DFT results

Formula & Space group & measured & Theory & Volume per atom [Å³/atom] \\
\hline
CaMg2As2 & P-3m1 & volume = 23.26 Å³/atom (diffraction) & r2SCAN+rVV10 & 23 \\
monoclinic O6Sc3Zr & P21/m & - & r2SCAN+rVV10 & 11 \\
monoclinic AsNaO5Sn & C2/c & - & r2SCAN+rVV10 & 13 \\
CrB-type strontium monogermanide & - & volume = 28.46 Å³/atom (diffraction) & r²SCAN & 29 \\
rhombohedral N4Sc3Ta & R-3m & - & r²SCAN & 11 \\
monoclinic CaCrLaO6V & Pc & - & r²SCAN & 11 \\
monoclinic Al3Ga2O8 & C2/m & - & r²SCAN & 10 \\
SrAu2Sn2 & P4/nmm & - & r²SCAN & 25 \\
Cu20TaO12(AsO4)7 & P1 & - & r2SCAN+U & 12 \\
cubic SbTa & P213 & - & r²SCAN & 20 \\
monoclinic O9Sb2Te3 & P21/c & - & HSE & 20 \\
trigonal O14Ru3Sr6 & P3 & - & r2SCAN+rVV10 & 15 \\